Simulation summary

Within r2SCAN+rVV10, h-BN (space group P63/mmc) (+1% uniaxial strain along [0001]) is found to have a calculated bandgap energy of 4.16 eV. As measured, unstrained BN (hexagonal, P63/mmc) has a band gap of 5.96 eV (quasi-direct). tetragonal Ca2N2Zn (space group No. 139) ((001)-plane biaxial strain: +0.8%) was studied in GLLB-SC, where its calculated bandgap energy equals 2.40 eV. In the lab, unstrained Ca2N2Zn (crystalline Ca2N2Zn, I4/mmm) shows a band gap of 1.6 eV (powder). orthorhombic Ga2LaNi (space group No. 65) (biaxially strained by +2.25% in the (001) plane, cell otherwise fixed) was studied in DFT-PBE, where its calculated bandgap energy equals 0.00 eV. Within HSE06@PBE, elpasolite CLLC (space group No. 225) (at p = 2 GPa) (remark: doubtful: the result may have an error that comes from the set-up or the analysis) is found to have a calculated bandgap energy of 8.40 eV. Al6PAs2Sb3 (space group P3m1) was studied in DFT (r2SCAN), where its calculated bandgap energy equals 0.82 eV. trigonal AlGaSSe (space group No. 156) ((0001)-plane biaxial strain: -1.2%) was studied in r2SCAN+D3(BJ), where its calculated bandgap energy equals 1.69 eV. rhombohedral Cr2LaO6Y (space group No. 146) was studied in PBE0, where its calculated bandgap energy equals 5.19 eV. tetragonal C3Si2 (space group No. 119) (under uniaxial strain of +1.2% in the [001] direction) was studied in DFT-PBEsol, where its calculated bandgap energy equals 0.91 eV. trigonal GaIn3SSe3 (space group No. 156) ((0001)-plane biaxial strain: +0.5%) was studied in PBE+D3(BJ), where its calculated bandgap energy equals 0.35 eV. Si2GeC (space group P-4m2) (-0.8% uniaxial strain along [110]) was studied in DFT-PBE, where its calculated bandgap energy equals 0.00 eV. Within DFT (r2SCAN), Pt3Ni3Sn2 (space group P-4m2) is found to have a calculated bandgap energy of 0.00 eV. trigonal Hg3S3Se2TeZn3 (space group No. 157) was studied in AM05, where its calculated bandgap energy equals 0.50 eV. Within hybrid DFT (HSE06), a nanosheet of GeO (germanium(II) oxide) is found to have a calculated bandgap energy of 3.33 eV. Within DFT-PBE, rhombohedral AlBiO3 (space group No. 155) is found to have a calculated bandgap energy of 1.32 eV. trigonal CdMg2O4Zn (space group No. 156) (P3m1 atomic arrangement with 40% mixed pairs) was studied in DFT (r2SCAN), where its calculated bandgap energy equals 1.42 eV. Within AM05, trigonal AlGa3N4 (space group No. 156) ([11-20] axis strained by -2.25%, remaining dimensions unchanged) is found to have a calculated bandgap energy of 2.37 eV. Measurements on AlGa3N4 (alloy, P63mc) find a band gap of 3.95 eV (film, 106 nm, 300 K, spectroscopic ellipsometry).